## rhombohedral InSe, shear strain of +2.25% between the [1-100] and [11-20] directions
GW (G0W0@r2SCAN) results
calculated energy gap: 1.43 eV
measured: unstrained InSe (γ, R3m): band gap 1.25 eV (single crystal, 298 K, PL peak energy, exfoliated multilayer flake about 20 nm thick, photoluminescence)

## TeSe2 [C2]
rVV10 results
remark: doubtful: it relaxed to a cell whose proportions differ from the given one's by over 8%
cell volume per atom: 29.3 Å3/atom

## In2Ga2PSb3 [P3m1]
HSE06 results
softest optical mode frequency at q = 0 (negative if unstable): 32.84 1/cm

## YGaAl₃N₅ [Imm2]
r2SCAN results
calculated smallest valence-to-conduction band gap at the same k-point: 2.599 eV

## CsRbCa₂Bi₂ [P4mm]
MACE-MPA-0 (machine-learned potential) results
stiffness matrix element C44: 6.67 GPa
Poisson's ratio (Hill): 0.272
longitudinal sound speed in the polycrystalline material: 2.464 km s⁻¹
polycrystalline shear wave velocity: 1.380 km s⁻¹
θ_D^el: 129.8 K

## Ta₄Cu [Fmmm]
PBEsol results
softest optical mode frequency at q = 0 (negative if unstable): 47.55 1/cm

## Zr₃NbC₂N₂ [P-6m2]
PBEsol results
B_0: 265 GPa

## Cs₂MoOF₅ [I4mm], -3.6% isotropic strain within the (001) plane
HSE06 results
unit-cell edge length a: 6.352 Å
cell parameter along the c axis: 9.611 Å
mass density: 4.049 g/cm³
average nearest-neighbor distance: 2.175 Å
shortest bond length from Mo to its first coordination sphere: 1.690 Å
maximum first-shell Mo–neighbour separation r_max: 1.690 Å

## Ca2Ag5AuGa4 [Immm]
r2SCAN results
near-Fermi-level density of states (DOS, window half-width ≈ 0.4 eV): 0.338 states/eV per atom
highest Γ-point phonon frequency of the simulation cell: 227.5 1/cm
energy of mixing ΔE_mix (reference states: CaAg₃Ga₂ and CaAu₃Ga₂, both in space group Cmmm): -5.071 meV per atom

## ZrCl4 [I-42m], at 8 GPa
rVV10 results
softest optical mode frequency at q = 0 (negative if unstable): 81.49 1/cm

## Ba₂IrZnN [P4/mmm]
PBEsol results
B_0: 67 GPa

## BiGaF₆ [R-3], -0.5% isotropic strain within the (11-20) plane
LDA results
cell volume per atom: 13.3 Å3/atom

## Rh₂CuSn [P4/mmm]
PBEsol results
E_f: -0.26 eV/atom

## Ba2WO5 [C2/c]
r2SCAN results
calculated energy gap: 2.98 eV
measured: Ba2WO5 (Pnma): band gap 3.9 eV (powder, UV-vis diffuse reflectance)

## CsRbLi₃I₅ [Cm]
LDA results
E_f: -1.64 eV/atom

## Be₅Pt [F-43m]
r2SCAN results
cell volume per atom: 8.8 Å3/atom

## Ta₃Mo₃Ge₂Si [P-62m]
LDA results
E_f: -0.45 eV/atom

## Zn₃Cd₂In₂S₈ [F222], -1.2% isotropic strain within the (001) plane
r2SCAN results
ΔE vs. the undeformed cell: 1.461 meV per atom
mean biaxial stress (tension positive): -0.855 GPa

## KCuS [Cmcm]
r2SCAN results
conduction-band effective mass: 0.20 m0

## PdNi₂Ge₄ [R-3m], +1.5% isotropic strain within the (0001) plane
PBEsol results
near-Fermi-level density of states (DOS, window half-width ≈ 0.2 eV): 0.344 states/eV per atom
ΔE vs. the undeformed cell: 5.365 meV per atom
mean biaxial stress (tension positive): 3.760 GPa

## FrYS₂ [P6₃/mmc]
PBEsol results
B_0: 46 GPa

## In₃Ga₅P₂As₆ [R3m], +0.8% isotropic strain within the (0001) plane
LDA results
calculated energy gap: 0.00 eV

## Mg₂PbGeP₄ [I-4], fixed Mg₂PbGeAs₄ cell
HSE06 results
calculated smallest valence-to-conduction band gap at the same k-point: 1.186 eV

## PdAu₂In [P4/mmm]
PBEsol results
cell volume per atom: 17.0 Å3/atom